formula; space group; case; experiment; method; remark; result
SnSi2S5O; P1; -; -; MACE-MPA-0 (machine-learned potential); -; compression modulus 29 GPa
PtCu2; I4/mmm, #139; neutral platinum-on-copper antisite defect, 27-atom cell; -; DFT (r2SCAN); -; average DOS within approximately ±0.4 eV of the Fermi level 0.445 states/eV per atom
CdFe2Sb2P6O24; R-3, #148; -; -; DFT-PBE; -; volume 13.2 Å^3/atom
LaAl4(100) slab; I4/mmm, #139; 4.3 Å film; -; WC; doubtful; average DOS within approximately ±0.2 eV of the Fermi level 0.684 states/eV per atom
YPbPSe; P4/mmm; neutral Y interstitial, 32-atom cell; -; DFT-PBE; -; average DOS within approximately ±0.4 eV of the Fermi level 0.237 states/eV per atom
Cu2Al5; P-1; (010) surface, 11.3 Å film; -; PBE+D3(BJ); -; electron work function 4.25 eV
α-SnO; P4/nmm; sheet, 1 layer; -; r²SCAN+D3(BJ); doubtful: it includes the strain energy of another functional's geometry; ΔE_f -1.36 eV atom⁻¹
LiPt3CdZn3; P-4m2, #115; neutral zinc vacancy defect (next to 2 Cd, 2 Li, 6 Pt and 2 Zn), 32-atom cell, from the pure elements; -; WC; doubtful: it includes the strain energy of another functional's geometry; E_form 1.89 eV
ordered Mg0.75Zn0.25O; Pm-3m, #221; -; -; PW91; -; E_mix (ref. MgO and ZnO, both Fm-3m) -5.457 meV atom⁻¹
Pd5TlAs; P4/mmm; neutral Tl-on-Pd antisite (12-fold site), 28-atom cell, from the pure elements; -; revTPSS; doubtful: it includes the strain energy of another functional's geometry; E_form 1.45 eV
ScYO3; R3c, #161; -; -; DFT (LDA); -; ω_max(Γ) of the simulation cell 660.4 cm^-1
ordered Ga0.75Al0.25N(010) slab; Cm, #8; 6.3 Å film; Ga0.75Al0.25N (alloy, P63mc): band gap = 3.95 eV (film, 106 nm, 300 K, spectroscopic ellipsometry); DFT (LDA); -; calculated bandgap energy 2.15 eV
WSSe; -; neutral sulfur-on-tungsten antisite defect in a sheet, 36-atom cell; -; DFT-PBE; -; maximum local spin moment 0.174 μ_B
wurtzite GaP(10-10) slab; -; 9.9 Å film; GaP (zincblende, F-43m): electron affinity = 3.65 eV (300 K); DFT (r2SCAN); -; conduction band minimum below the vacuum level 3.77 eV
RhPt; R-3m, #166; nickel atom occupying a platinum lattice site, 12.5% Ni; -; DFT-PBEsol; doubtful; "net spin magnetization integrated over the cell 1.258 μ_B; maximum local spin moment 0.591 μ_B"
fcc Sr; -; -; volume = 56.32 Å³/atom (diffraction); DFT-PBE; -; volume 54.7 Å^3/atom
ordered Ge0.25Si0.75O2; P-4, #81; neutral oxygen vacancy defect (next to 1 Ge and 1 Si), 24-atom cell; -; HSE06@PBE; -; "calculated largest spacing between adjacent energy levels near the Fermi level 6.590 eV; calculated energy of the lowest unoccupied state relative to the highest occupied state 6.590 eV"
HgZnSSe; P3m1; (11-20) surface, 4.0 Å film; -; hybrid DFT (HSE06); -; calculated bandgap energy 3.08 eV
rock-salt PbTe; Fm-3m; (001) surface, 6.4 Å film; bulk PbTe (rock salt, Fm-3m): band gap = 0.19 eV (4 K, earlier experiment); DFT-PBEsol; -; calculated bandgap energy 1.17 eV
SiGe2N4; P21/m, #11; -; -; PET-OMat-S+D3(BJ) (machine-learned potential); -; volume 11.8 Å^3/atom
Sn3Ge5; R3m; neutral Ge vacancy (site 4 of 5), 32-atom cell; -; DFT (LDA); -; average DOS within approximately ±0.4 eV of the Fermi level 0.233 states/eV per atom
Al2O3(11-20) slab; R3m, #160; 4.5 Å film; Al2O3 (phase not stated): mean surface energy = 0.905 J/m² (polycrystal); DFT (LDA); doubtful: it includes the strain energy of another functional's geometry; surface energy σ 1.91 J m⁻²
L21 Co2FeAl(110) slab; -; 8.0 Å film; -; WC; -; net magnetic moment μ 1.21 Bohr magnetons per atom
AlB2P3; Cmc21, #36; neutral boron vacancy defect, 72-atom cell, from the pure elements; -; DFT (LDA); doubtful: it includes the strain energy of another functional's geometry; E_form 3.49 eV
IrPdSi2; Pmn21; -; -; DFT-PBE; -; volume 14.8 Å^3/atom
ordered Ta0.5Nb0.5N; Imm2, #44; neutral tantalum vacancy defect, 32-atom cell; -; PW91; -; average DOS within approximately ±0.4 eV of the Fermi level 0.214 states/eV per atom
Fe3CoNi2(010) slab; C2/m, #12; 5.4 Å film; -; DFT (r2SCAN); -; electron work function 4.58 eV
ordered Si0.5Ge2.5N4; Pm, #6; oxygen atom occupying a nitrogen lattice site (site 5 of 8), 6.25% O; -; DFT (r2SCAN); -; "a-axis lattice constant 8.008 Å; lattice parameter b 3.070 Å; lattice parameter c 8.022 Å; average distance from the impurity site to the 3 nearest atoms 1.891 Å; change in average atomic volume 1.660 %"
BiSb3Te6; -; iodine atom occupying a tellurium lattice site (site 3 of 6) in a sheet, 1 in 18; -; DFT (r2SCAN); doubtful; electron work function 4.46 eV
Cd6TeS3Se2; Cm, #8; -; -; DFT-PBE; -; volume 28.8 Å^3/atom
ordered Mg0.25Cd0.25Zn0.5O(010) slab; Cm, #8; 8.3 Å film; -; PBE+D3(BJ); doubtful: it includes the strain energy of another functional's geometry; surface energy σ 1.33 J m⁻²
HfSiC2(11-20) slab; P3m1, #156; 8.4 Å film; -; DFT-PBEsol; -; ionisation energy 3.89 eV